Calculations on a sheet of HfTaS2Se2 (space group C2/m) (4 layers) with MS0 yield a theoretical band gap of 0.00 eV. With DFT-HSE06, we obtain for YInBi2 (space group P4/mmm) a theoretical band gap of 0.00 eV. Calculations on Ag2HgSiS4 (space group I-42m) with GW (G0W0 from HSE06) yield a theoretical band gap of 1.81 eV. Calculations on PbSnS2 (010) (space group C2/m) (12.3 Å thick) with HISS+SOC (remark: doubtful: the cells may differ in a second way, such as a distortion that only some of them made, so their differences needn't come from the stated change) yield a theoretical band gap of 1.34 eV. As measured, bulk PbSnS2 (Pnma) has an optical gap of 1.05 eV. With DFT-HSE06, we obtain for a sheet of PbSnSe2 (space group R3m) (1 layer) a theoretical band gap of 1.22 eV. With HISS+SOC, we obtain for a nanosheet of Hf2Sn2PtSe10 (space group Cm) (1-layer slab) a theoretical band gap of 1.61 eV. With HISS, we obtain for the (100) surface of Ca2Pd3Sb2 (space group C2/m) (5.0 Å film) a theoretical band gap of 0.00 eV. With DFT-HSE06, we obtain for FrOsF6 (11-20) (space group R-3) (4.0 Å thick) a theoretical band gap of 3.66 eV. Calculations on SrMg5Se6 (space group C2/m) with DFT-PBEsol yield a theoretical band gap of 2.17 eV. Calculations on a nanosheet of V2Se (space group P4/nmm) (number of layers: 3) with HSE06+D3(BJ) yield a theoretical band gap of 0.00 eV. With EV93, we obtain for hexagonal Gd2O3 a theoretical band gap of 3.37 eV. When Gd2O3 (Ia-3) is measured, the band gap is 5.4 eV (at an unstated temperature). With rev-vdW-DF2, we obtain for a nanosheet of WMo4S5Se5 (space group Cm) (1-layer slab) a theoretical band gap of 1.62 eV. With r2SCAN+SOC, we obtain for MgLaZnIn (space group F-43m) a theoretical band gap of 0.00 eV. With r2SCAN+D3(BJ), we obtain for a sheet of V2Pt3Se5Te5 (space group Cm) (2 layers) a theoretical band gap of 0.00 eV. Calculations on CsNaCd2Sb2 (11-20) (space group P-3m1) (7.3 Å thick) with DFT-HSE06 yield a theoretical band gap of 0.55 eV. Calculations on the (010) surface of NbSi2C3 (space group Imm2) (9.7 Å film) with DFT-PBEsol yield a theoretical band gap of 0.00 eV.